First-principles data

r²SCAN+U predicts that Mg2FeAlTi2(PO4)6 (space group R3) has a shear modulus of elasticity of 70 GPa and an elastic modulus (E) of 180 GPa.
r²SCAN predicts that monoclinic Ga₁₆Sn₇OsO₃₂ (space group Cm) has a shear modulus of elasticity of 30 GPa and an elastic modulus (E) of 78 GPa.
r²SCAN predicts that rhombohedral Sc₂Mg₃Hg₃ (space group R3m) has a mass per unit volume of 7.65 g/cm³, an E_hull (compound itself excluded from the hull) of 13 meV per atom, a cohesive energy of 2.19 eV/atom and a DOS at the Fermi level of 0.34 per eV per atom.
DD-r²SCANH with spin-orbit coupling predicts that monoclinic TlIn₃S₅ (space group C2/m) has a DD-r2SCANH minimum direct gap minus fundamental gap of 0.07 eV.
r²SCAN0 predicts that triclinic Ca₇Ag(O₂)₈ (space group P1) has a mass per unit volume of 3.60 g/cm³ and an E_hull (compound itself excluded from the hull) of 83 meV per atom.
r²SCAN predicts that O in an interstitial position in orthorhombic FeAl₆ (space group Cmcm) (remark: with a doubt in its output) has a binding energy of a single interstitial O atom of 4.18 eV.
r²SCAN predicts that orthorhombic PrRu₂B (space group Pnma) has a formation energy per atom of -0.32 eV/atom.
r²SCAN+rVV10 gives the (20-3) surface of La3Pt4Al7 (space group C2/m) a work function φ of 3.34 eV.
derived from HSE06, and from the study of doping limits (r²SCAN, against HSE06's band edges) predicts that tetragonal ZnBeTe₂ (space group P4̄m2) has a separation of the n-type and p-type Fermi-level pinning energies of 2.40 eV.
r²SCAN predicts that tetragonal Rb₂BaTa₂O₇ (space group I4/mmm) has a shallow-donor binding energy in the hydrogenic effective-mass approximation of 18.1 meV, an effective Bohr radius of a hydrogenic donor of 10.0 Å and a static relative permittivity εr screening a point charge of 40.3.
r²SCAN gives orthorhombic BeSiN2 (space group Pna21) (elements: metals) a lowest antisite pair formation energy of 1.82 eV.
r²SCAN predicts that trigonal CrNi₃Sb₄ (space group P3̄m1) (remark: the magnetic order is undecided) has a net magnetization of 0.46 μ_B/atom.
the study of adsorption in HSE06 (starting from r²SCAN+rVV10's structures) gives the (0001) surface of Rh3InSnSe2 (space group R-3m) a hybrid-DFT (HSE06) adsorption energy for *H of -0.71 eV.
r²SCAN predicts that orthorhombic Zr₂AlGe (space group Amm2) has a net magnetization of 0.00 μ_B/atom.
r²SCAN+U gives triclinic Li₁₂Fe₄SbO₃(HPO₄)₃(PO₄)₄(OH) (space group P1) a formation energy per atom of -2.24 eV/atom.
r²SCAN gives an isolated Y solute atom in monoclinic Hf₆N₅ (space group C2/m) an yttrium heat of solution of -0.27 eV, an E_sol(Y) at the solubility limit of 0.35 eV and a change in supercell volume due to one Y atom of 5.0 Å³.
r²SCAN predicts that tetragonal SrPdGe₃ (space group I4mm) has a formation energy per atom of -0.57 eV/atom.
r²SCAN predicts that monoclinic ZrSnO₄ (space group P2/c) has a hole self-trapping energy of 0.731 eV and a position of the hole polaron level relative to the valence band edge of 1.92 eV.
r²SCAN+rVV10 gives AgIn3As2Se2 (space group P-4m2) a mass per unit volume of 5.66 g/cm³, an E_hull (compound itself excluded from the hull) of 11 meV per atom, a cohesive energy of 3.25 eV/atom and a DOS at the Fermi level of 0.00 per eV per atom.
r²SCAN predicts that the orthorhombic NbRhP (210) surface (space group Pnma) (remark: on (210), next to Nb and Rh) has an energy barrier for H₂ dissociation from the molecularly adsorbed state (r²SCAN) of 0.18 eV, an ETS(H₂ dissociation, r²SCAN) of -0.21 eV and a H₂ dissociated-state energy with the fragments next to each other (r2SCAN meta-GGA) of -0.75 eV.
r²SCAN+rVV10 predicts that orthorhombic Ca₃Cd₄Sn₄ (space group Immm) has a mass per unit volume of 6.03 g/cm³, an E_hull (compound itself excluded from the hull) of 42 meV per atom, a cohesive energy of 2.81 eV/atom and a DOS at the Fermi level of 0.25 per eV per atom.
r²SCAN predicts that the tetragonal Gd₂HgS₄ (211) surface (space group I4̄2d) has a surface energy γ of 0.59 J m⁻².
RPBE predicts that the trigonal PdAuIn₂ (101̄0) surface (space group P3̄m1) (remark: relaxed again to a volume 9% larger than its try's) has a RPBE-calculated adsorption energy E_ads for CO of -0.20 eV, a RPBE-calculated adsorption energy E_ads for COOH of 0.06 eV and a difference in adsorption energies ΔΔE_ads(CO − COOH) at the RPBE level of -0.25 eV.
r²SCAN predicts that the hexagonal Zr₂TcAl₃ (101̄0) surface (space group P6₃/mmc) has a work function φ of 3.63 eV.
r²SCAN+rVV10 gives monoclinic RuGa₃₁Sb₈As₂₄ (space group Cm) a mass per unit volume of 5.47 g/cm³, an E_hull (compound itself excluded from the hull) of 66 meV per atom, a cohesive energy of 3.39 eV/atom and a DOS at the Fermi level of 0.00 per eV per atom.
r²SCAN+rVV10 gives orthorhombic Sr₂BiFeSe₅ (space group Pnma) a site magnetic moment (max.) of 3.46 μB, a saturation magnetic polarisation Js of 0.00 T and a ferromagnetic stabilization energy relative to the lowest competing magnetic order of -40 meV per magnetic atom.
r²SCAN gives the (312) surface of Nb6OsAl (space group Pm-3) a work function φ of 3.84 eV.
r²SCAN+rVV10 predicts that the monoclinic K₂Ag₂SnSe₄ (100) surface (space group P2/c) (remark: may be polar) has a surface energy γ of 0.80 J m⁻².
Measurements on GaAl2N3 (alloy, P63mc) find a band gap of 4.87 eV (film, optical transmittance and reflectance). G₀W₀@r²SCAN gives monoclinic GaAl₂N₃ (space group Cm) (start: r²SCAN) a lowest direct Eg^QP (G0W0 from r2SCAN) of 5.27 eV and an Eg,dir − Eg (G0W0 on r2SCAN) of 0.00 eV.
HSE06 gives Cu2GeSeS2 (space group Cc) a calculated minimum direct energy gap of 1.05 eV and a calculated E_gap with SO coupling of 1.05 eV.
r²SCAN+rVV10 predicts that GdV2O4 (space group I41/amd) has a volume of 11.3 A^3/atom.
r²SCAN+rVV10 predicts that tetragonal AuCd₈In₁₅Ge₈As₃₂ (space group I4̄) has a formation energy per atom of -0.21 eV/atom.